Computed values

[RPA@r2SCAN] Mg-Al compound Mg2Al [P63/mmc]: formation energy per atom = 0.0 eV/atom
[DFT (PBEsol)] NaScS2 [P-3m1]: conduction-band effective mass = 0.87 m0
[PET-OMat-S (machine-learned potential)] Ca-Pd-Zn compound CaPdZn [Imma]: lowest optical-branch frequency at the BZ center (negative for an imaginary mode) = 78.60 1/cm
[DFT-LDA] V-Os compound V5Os [Cmmm]: density of states within about 0.2 eV of the Fermi energy = 0.985 states/eV per atom
[MACE-MPA-0 (machine-learned potential)] TiNbCN [P4mm]: arithmetic mean of the Voigt and Reuss shear moduli = 152.7 GPa, Hill-averaged Young's modulus = 389.1 GPa, single-crystal elastic constant C11 = 513.4 GPa, single-crystal elastic constant C12 = 260.6 GPa, single-crystal elastic constant C13 = 142.4 GPa, single-crystal elastic constant C33 = 483.3 GPa [experiment: TiNbCN (alloy, Fm-3m): Young's modulus = 460 GPa (sound velocity)]
[hybrid DFT (HSE06)] K2TeCl4 [I4/mmm]: volume = 33 Å3/atom
[DFT (PBEsol)] In2AlAs2Sb [P3m1], on the lattice of In2AlP2Sb: lowest optical-branch frequency at the BZ center (negative for an imaginary mode) = 26.91 1/cm
[DFT (r2SCAN)] In5GaAl2O12 [P1]: volume = 11 Å3/atom
[DFT (r2SCAN)] Mn-Fe-Ni compound MnFeNi10 [C2/m]: mean Fe-site bond distance (CN = 12) = 2.484 Å
[SevenNet-0 (machine-learned potential)] Rh-Al compound RhAl3 [Pm-3n]: arithmetic mean of the Voigt and Reuss shear moduli = 37.29 GPa, Hill-averaged Young's modulus = 102.6 GPa, single-crystal elastic constant C11 = 221.7 GPa, single-crystal elastic constant C12 = 95.25 GPa, single-crystal elastic constant C44 = 25.80 GPa, VRH Poisson's ratio = 0.376
[hybrid DFT (HSE06)] Ta-Ni compound TaNi [P4/nmm], on the lattice of TaPd: density of states within about 0.2 eV of the Fermi energy = 0.445 states/eV per atom, Fermi-surface average of vF = 4.944 10⁵ m/s
[DFT-LDA] ScWO4 (scandium tungsten oxide) [Cmmm]: calculated band gap Eg = 0.0 eV
[DFT (r2SCAN)] Cs2MgH4 (cesium magnesium hydride) [I4/mmm], -0.8% uniaxial strain along [100]: volume = 19 Å3/atom [experiment: unstrained Cs2MgH4 (Pnma): volume = 23.59 Å³/atom (diffraction)]
[r2SCAN+D3(BJ)] β-arsenic telluride, +1.6% biaxial strain in the (0001) plane, other dimensions held: average nearest-neighbor distance = 2.876 Å, shortest bond length from Te to its first coordination sphere = 2.846 Å, first-shell Te bond distance (max.) = 2.995 Å
[r2SCAN+SOC] Cd2SnZn2Te5 (cadmium tin zinc telluride) [Imm2]: formation energy per atom = -0.4 eV/atom
[DFT (PBEsol)] yttrium oxide (Y2O3) [C2/m]: relative permittivity εr (electronic contribution, averaged over directions) = 4.502, long-wavelength index of refraction (isotropic average) = 2.122 [experiment: Y2O3 (Ia-3): electronic permittivity = 3.7 (from n squared); Y2O3 (bixbyite, Ia-3): refractive index = 1.91 (at 589 nm)]